First-principles data

| Compound | Symmetry | Case | experiment | Theory | Remark | Result |
|---|---|---|---|---|---|---|
| OsSb2 | Pnnm | structure relaxed at the r²SCAN level | band gap 0.2 eV | LC-ωPBE | - | computed band gap E_g 4.92 eV |
| villiaumite (NaF) | - | - | volume 12.49 Å³/atom (341 K, diffraction) | vdW-DF3-opt2 | - | average volume per atom 12.4 Å3/atom |
| zinc blende CuI | - | based on the r²SCAN-rVV10 crystal structure | electronic permittivity 5.5 (optical dielectric constant) | HSE | on the structure from r²SCAN+rVV10 | high-frequency dielectric constant ε_∞ 5.11 |
| Tl2Ba2CaCu2O8 | I4/mmm | - | Debye temperature 254 K | HSE06+D3 | - | T_Debye 368 K |